crystal & symmetry & system & theory & result & measured \\
\hline
tetragonal Ca2 O1 Sb2 Sr2 & I4/mmm & - & DFT-r2SCAN & r2SCAN-BTE κ$_{l}$ ∥ a at 300 K 4.85 W/m-K; lattice thermal conductivity along the b axis at 300 K (BTE, r2SCAN) 4.85 W/m-K; c-axis κ$_{lat}$ at 300 K from first-principles Boltzmann transport (r²SCAN) 2.06 W/m-K; Λ$_{50}$ at 300 K (phonon BTE, r2SCAN) 26.3 nm; isotopically pure average lattice thermal conductivity at 300 K (r2SCAN, BTE) 3.95 W/m-K; 4ph scattering rate Γ$_{4ph}$ normalised by the total rate for heat-carrying modes at 300 K (BTE with r2SCAN force constants) 18.1 % & - \\
orthorhombic Ba2 K1 O1 & Cmme & - & DFT-r2SCAN & r2SCAN resistivity of a square wire of width 8 nm at 300 K, including any spin-orbit correction 44.9 μΩ-cm; electron Drude lifetime τ$_{D}$ at T = 300 K from r2SCAN, with spin–orbit correction if any 32.6 fs; Ziman resistivity ρ$_{e}$-ph at T = 77 K (r²SCAN plus SOC correction, if any) 5.11 μΩ-cm; r2SCAN plasma energy including any spin-orbit correction 2.48 eV; (1/ρ)(dρ/dT) of the phonon-limited resistivity at 300 K in r2SCAN with any SOC correction 0.351 % per K; resistivity anisotropy ρ$_{max}$/ρ$_{min}$ 1.51 & - \\
orthorhombic CaVO3 & Pnma & - & r2SCAN+U with the gap of HSE06, with independent particles & k$_{film}$(193 nm) 1.23; film refractive index at 193 nm 1.97 & - \\
Mg2TiIn4 & Cmmm & - & DFT-r2SCAN & G 26 GPa; Young modulus 68 GPa & - \\
monoclinic Co1 Fe3 Ga1 & Cm & - & DFT-r2SCAN & maximum local moment m$_{max}$ 2.92 μB; μ$_{0M}$ 1.86 T; unsigned degree of spin polarisation at E$_{F}$ 26 %; lowest energy among non-FM spin configurations, referenced to FM 57 meV per magnetic atom & - \\
monoclinic Cu2 Hf1 Na2 S4 & C2/m & - & PBEsol with ACBN0's U's & site-averaged ACBN0 Hubbard correction U for the p manifold of the anion with the highest electronegativity 2.3 eV & - \\
orthorhombic O12 V3 W2 & Pbcn & - & r2SCAN+U & atomic volume 15.9 Å³ per atom & - \\
monoclinic Fe3 Li4 Ni1 O16 P4 & Pm & - & r2SCAN+U & atomic volume 10.2 Å³ per atom & - \\
β-NaFeO2-type LiInS$_{2}$ (010) surface & - & - & r2SCAN+rVV10 & surface energy per unit area 0.64 J m⁻² & - \\
CdSnSb2 & I-42d & - & Meep, on r2SCAN+rVV10 & dense L/S contrast of the mask 92.9 %; two-pitch best-focus delta of the mask 15.2 nm & - \\
CaAl2O4 & Fd-3m & - & DFT-r2SCAN & G 51 GPa; Young modulus 139 GPa & - \\
tetragonal Ag1 Ga2 Na1 O4 & I$\bar{4}$ & - & r2SCANh & static dielectric constant 7.9 & - \\
hexagonal B1 Sn3 Zr5 & P6$_{3}$/mcm & - & Meep, on r2SCAN & ER of the wire-grid polarizer (WGP) at 193 nm 22.0 dB; wire-grid polarizer transmittance at 193 nm 34 % & - \\
tetragonal Pt5 Se4 & I4/m & - & DFT-r2SCAN & bulk modulus K 108 GPa & - \\
Ca3Ga2O6 & I4/mmm & - & the Bethe-Salpeter equation (on r2SCAN's bands) & E$_{b}$^BSE (lowest singlet exciton) 0.452 eV; first bright exciton's oscillator strength in its most strongly absorbed polarisation 1.8 per nm³; first bright exciton's total oscillator strength 1.17 per nm³; energy spacing from the lowest singlet exciton (S$_{1}$) to the first nondark one 0.000 meV; E(first bright exciton) − E(S$_{1}$) 0.000 meV & - \\
tetragonal As1 S4 Sc4 & I4/m & - & DFT-r2SCAN & electrical resistivity due to phonon scattering at 300 K in the direction of highest conductivity (r²SCAN plus any spin-orbit coupling correction) 33.97 μΩ-cm & - \\
monoclinic Cu1 Hg1 Mn2 O6 & C2/m & - & HSEsol & maximum local moment m$_{max}$ 2.53 μB; μ$_{0M}$ 0.00 T; lowest energy among non-FM spin configurations, referenced to FM -53 meV per magnetic atom & - \\
tetragonal Ba1 Se3 & P$\bar{4}$2$_{1}$m & temperature: 300 & Boltzmann equation in the hybrid HSE06 & direction-averaged lattice thermal conductivity κ$_{lat}$ at 300 K from the HSE06 phonon BTE 0.87 W/m-K; smallest eigenvalue of κ$_{lat}$ (HSE06, phonon BTE, T = 300 K) 0.80 W/m-K; κ$_{L}$ anisotropy (max/min) at 300 K from the HSE06 phonon BTE 1.13; mean relative phonon linewidth at 300 K (BTE, HSE06) 3.67 %; relative coherence contribution to the lattice thermal conductivity at 300 K (BTE, HSE06) 10.72 % & thermal conductivity 1.07 W/(m K) (polycrystal, 295 K, total thermal conductivity of a semiconductor) \\
monoclinic O7 Rb2 W2 & P2$_{1}$/c & - & an optimally tuned hybrid (PBE-based, with a spin-orbit correction) & calculated difference between the minimum direct gap and the fundamental gap with the optimally tuned hybrid functional 0.56 eV & - \\
orthorhombic Cu1 Gd1 Li1 Te4 (103) surface & Pmm2 & - & DFT-r2SCAN & surface energy per unit area 0.15 J m⁻² & - \\
orthorhombic Al1 Ca3 Sb3 & Pnma & - & DFT-HSE06 & calculated band gap 0.75 eV & band gap 0.65 eV \\
trigonal O6 Sn1 Ti2 & P$\bar{3}$1m & - & r2SCAN, of the electrons alone, at long wavelengths & birefringence Δn 0.272; refractive index (RI) 2.375 & - \\
ilmenite-type NiTiO$_{3}$ & - & - & Meep, on r2SCAN with the gap of HSE06 & dense L/S contrast of the mask 100 %; two-pitch best-focus delta of the mask 14.2 nm & - \\
orthorhombic Ge1 Hf1 Te4 & Cmc2$_{1}$ & - & r2SCAN+D4 & r2SCAN Boltzmann-transport lattice thermal conductivity κ$_{l}$ along the best-conducting direction at 300 K 6.32 W/m-K & - \\
monoclinic Gd2 O15 W4 & P2$_{1}$/c & - & r2SCAN+U with the gap of HSE06, with independent particles & k$_{film}$(365 nm) 0.00; film refractive index at 365 nm 2.01 & - \\
tetragonal Al2 Cd5 Te8 & I$\bar{4}$m2 & - & r2SCAN+rVV10 & magnetic moment per atom 0.00 μB per atom & - \\
tetragonal spinel Mn$_{3}$O$_{4}$ & - & - & r2SCAN+U & Debye-averaged speed of sound 3.56 km s⁻¹; maximum speed of sound in any direction 7.51 km s⁻¹; minimum acoustic velocity v$_{min}$ over all propagation directions 2.27 km s⁻¹; Z$_{ac}$ (polycrystalline) 31.6 MRayl; Cahill minimum thermal conductivity κ$_{min}$ at 300 K 1.18 W/m-K & - \\
rhombohedral Cr3 Fe1 Mn2 O8 & R$\bar{3}$m & - & r2SCAN+U, with HSE06's ε∞ & static dielectric constant 10.8 & - \\
tetragonal Ga2 S1 Si1 & I$\bar{4}$2d & - & r2SCAN's bands fitted to HSE06's (with spin-orbit coupling) & energy gap E$_{g}$ of the band structure used, at the HSE06+SOC level 2.07 eV & - \\
monoclinic Cd1 Cu2 Se3 Si1 Te1 (001) surface & Cm & - & DFT-r2SCAN & surface energy per unit area 0.29 J m⁻² & - \\
tetragonal Ca1 Mg8 Pd4 & I4/mmm & - & DFT-r2SCAN & density 4.39 g/cc; energy above the lowest-energy combination of other phases 29 meV/atom; crystal binding energy relative to isolated atoms 2.96 eV/atom; electronic density of states at the Fermi level N(E$_{F}$) 0.39 per eV per atom & - \\
orthorhombic PtSi (011) surface & Pnma & - & DFT-r2SCAN & electron work function 4.97 eV & PtSi (Pnma): work function 4.97 eV \\